alpha-BaCu2Se2
functional: DFT (PBEsol)
lattice constant a: 9.412 Å
lattice constant b: 4.144 Å
lattice constant c: 10.64 Å
density: 6.761 g/cm³
mean distance to the nearest neighbour: 2.581 Å
shortest distance between two atoms: 2.424 Å
experiment: a = 9.575, b = 4.202, c = 10.755 Å (295 K, powder XRD, on the paper's own axes)

Ag4Al in I4/m, (100) slab, 9.5 Å thick film
functional: HSE06 hybrid DFT
remark: doubtful
density of states within about 0.2 eV of the Fermi level: 0.271 states/eV per atom

Hf2Rh2In in P4/mbm
functional: DFT (PBEsol)
remark: doubtful
density of states within about 0.2 eV of the Fermi level: 0.591 states/eV per atom

Nb5W4Mo in P4/mmm, (101) slab, 9.4 Å thick film
functional: DFT (PBEsol)
surface energy: 3.53 J/m²

Mg2CdTe3 in Cc, (010) slab, 6.8 Å thick film
functional: DFT-LDA
remark: doubtful: it includes the strain energy of another functional's geometry
surface energy: 0.40 J/m²

Ru2Co5, slab model of the (0001) surface, ≈14-Å-thick layer, film plane {111} in the underlying cubic frame, outermost Ru exchanged for Cu
functional: DFT (PBEsol)
magnetic moment: 1.20 μB per atom

InCrO3 in Pnma, (100) slab, 8.0 Å thick film
functional: HSE06 hybrid DFT
remark: not the ground state
computed band gap: 2.08 eV

IrCo2Cu2Al5 in C2/m, (010) surface, 8.0 Å film
functional: SevenNet-0 (machine-learned potential)
surface energy: 1.45 J/m²